{"formula": "wurtzite AlP", "sg": "P6_3mc, no. 186", "xc": "vdW-DF-C09", "V/N [Å³/atom]": 21}
{"formula": "HfPt3SSe7", "sg": "Pm", "xc": "optB88-vdW", "DOS within ~0.4 eV of EF [states/eV per atom]": 0.190}
{"formula": "HfTi2TaSi4", "sg": "Pmmm, no. 47", "case": "at 8 GPa", "xc": "DFT-PBEsol", "calculated bandgap [eV]": 0.0}
{"formula": "CaCdF4", "sg": "P4/mmm, no. 123", "case": "-0.8% biaxial strain in the (100) plane", "xc": "DFT-PBE", "remark": "doubtful; without LO-TO splitting", "highest Γ-point phonon frequency [cm-1]": 383}
{"formula": "Ru2Co2Cu3Al7", "sg": "P4mm, no. 99", "xc": "PET-OMat-S (machine-learned potential)", "formation energy [eV per atom]": -0.4}
{"formula": "Hf3Co3GeSi2", "sg": "P-62m, no. 189", "xc": "rVV10", "remark": "doubtful: it includes the strain energy of another functional's geometry", "formation energy [eV per atom]": -0.7}
{"formula": "GeSSe", "case": "two-dimensional (2D) nanosheet, on the lattice of SnSSe", "xc": "hybrid DFT (HSE06)", "ionization energy [eV]": 6.8}
{"formula": "CsTiBr3", "sg": "P63/mmc", "case": "+3% biaxial strain in the (0001) plane", "xc": "PW91", "DOS within ~0.2 eV of EF [states/eV per atom]": 0.505, "spin polarisation in the vicinity of the Fermi level [%]": 78.78}
{"formula": "Ta4Ge3C", "sg": "Pm, no. 6", "xc": "DFT-PBE", "ρ [g/cc]": 12.04, "average nearest-neighbor distance ⟨dNN⟩ [angstrom]": 2.367, "cell parameter a [angstrom]": 7.091, "lattice parameter b [angstrom]": 2.927, "lattice constant c [angstrom]": 7.145, "lattice angle β of the conventional cell [degrees]": 117.5}
{"formula": "Pt2Pd3Ge2Si3", "sg": "P3m1, no. 156", "xc": "optB86b-vdW", "remark": "doubtful: it includes the strain energy of another functional's geometry", "formation energy [eV per atom]": -0.2}
{"formula": "MnFe6Pt", "sg": "Cmmm, no. 65", "case": "at 4.5 GPa", "xc": "DFT-PBE", "cell parameter a [angstrom]": 5.782, "lattice parameter b [angstrom]": 11.51, "lattice constant c [angstrom]": 2.861, "ρ [g/cc]": 10.21, "average nearest-neighbor distance ⟨dNN⟩ [angstrom]": 2.455, "minimum distance from Mn to its nearest neighbors [angstrom]": 2.478}
{"formula": "Al4P3As", "sg": "P-4m2", "xc": "GFN1-xTB (tight binding)", "arithmetic mean of the Voigt and Reuss shear moduli [GPa]": 35.17, "isotropic Young's modulus in the Voigt–Reuss–Hill (VRH) scheme [GPa]": 90.32, "C11 [GPa]": 124.2, "C12 [GPa]": 31.04, "C13 [GPa]": 54.09, "C33 [GPa]": 100.3}
{"formula": "VTaO4", "sg": "I-4m2, no. 119", "case": "-3% biaxial strain in the (110) plane", "xc": "DFT-PBEsol", "cell parameter a [angstrom]": 3.878, "lattice constant c [angstrom]": 9.367, "ρ [g/cc]": 6.988, "average nearest-neighbor distance ⟨dNN⟩ [angstrom]": 1.967, "minimum distance from V to its nearest neighbors [angstrom]": 1.970, "longest V–X distance (X = first-shell neighbor) [angstrom]": 2.029}
{"formula": "Cd6ZnSeTe6", "sg": "Cm, no. 8", "xc": "DFT (r2SCAN)", "hole eff. mass (directional harmonic avg.) [m₀]": 0.211}
{"formula": "SiGe2N4", "sg": "I-42d, no. 122", "case": "-0.5% biaxial strain in the (001) plane", "xc": "HSE06@PBE", "calculated bandgap [eV]": 4.2}
{"formula": "NbZrCN", "sg": "P4/mmm, no. 123", "case": "at 4 GPa", "xc": "PET-OMat-S (machine-learned potential)", "V/N [Å³/atom]": 12}
{"formula": "Tl6AsSbO6", "sg": "Cm, no. 8", "case": "at 2 GPa", "xc": "DFT-PBE", "V/N [Å³/atom]": 21}
{"formula": "L12 Ni3Fe", "case": "-1.5% biaxial strain in the (001) plane", "xc": "MEAM (force field)", "V/N [Å³/atom]": 11, "expt.": "unstrained Ni3Fe (Pm-3m): volume = 11.14 Å³/atom (diffraction)"}
{"formula": "YNbCS", "sg": "R3m", "xc": "DFT-PBEsol", "formation energy [eV per atom]": -1.1}
{"formula": "SrCaNb2O6", "sg": "Fm-3m, no. 225", "xc": "MACE-MPA-0 (machine-learned potential)", "isotropic aggregate VP [km/s]": 7.374, "shear sound speed (polycrystalline) [km/s]": 3.744, "Debye temperature from elastic constants [K]": 526.4}
{"formula": "MgZnW2O8", "sg": "P2", "case": "+2% biaxial strain in the (001) plane, other dimensions held", "xc": "DFT-PBEsol", "conduction-band effective mass [m₀]": 1.52}
{"formula": "ReCoCuPb", "sg": "F-43m", "xc": "WC", "magnetic moment [μB/atom]": 0.6}
{"formula": "Ti2NbW3Al10", "sg": "P4mm, no. 99", "case": "+1.5% biaxial strain in the (110) plane", "xc": "PET-OMAD-S (machine-learned potential)", "energy difference ΔE with respect to the unstrained lattice [meV atom⁻¹]": 6.742, "mean in-plane stress (negative in compression) [GPa]": 4.628}
{"formula": "Pr3PdNi4Si", "sg": "Imma", "xc": "DFT-PBE", "formation energy [eV per atom]": -0.5}
{"formula": "beta-NaFeO2-type MgSiN2", "case": "-1.2% uniaxial strain along [010]", "xc": "PBE+D3(BJ)", "energy difference ΔE with respect to the unstrained lattice [meV atom⁻¹]": 1.040, "uniaxial stress σ (positive in tension) [GPa]": -2.598}
{"formula": "PbSb2Te4", "sg": "R-3m, no. 166", "case": "+3% biaxial strain in the (0001) plane", "xc": "rev-vdW-DF2", "V/N [Å³/atom]": 34}
{"formula": "Al2PAs", "sg": "R3m, no. 160", "case": "+0.5% biaxial strain in the (0001) plane", "xc": "PET-OMat-S (machine-learned potential)", "V/N [Å³/atom]": 22}
{"formula": "HfMoN2", "sg": "P-3m1, no. 164", "xc": "DFT-PBE", "cell parameter a [angstrom]": 2.963, "lattice constant c [angstrom]": 5.803, "ρ [g/cc]": 11.38, "average nearest-neighbor distance ⟨dNN⟩ [angstrom]": 2.231}
{"formula": "MnCl2", "sg": "Fm-3m", "xc": "rev-vdW-DF2", "remark": "not the ground state", "largest local spin magnetic moment μ_spin [Bohr magnetons]": 4.474, "total energy with respect to the R-3m structure [meV atom⁻¹]": 275.4}
{"formula": "Sc3GaN4", "sg": "Cmmm", "xc": "GW (G0W0@PBEsol)", "calculated bandgap [eV]": 1.4}
{"formula": "gamma-CuTi-type TiAg", "xc": "DFT-PBEsol", "V/N [Å³/atom]": 17, "expt.": "TiAg (P4/mmm): volume = 17.17 Å³/atom (diffraction)"}
{"formula": "CaLu2CrO6", "sg": "R-3, no. 148", "xc": "DFT-PBEsol", "V/N [Å³/atom]": 12}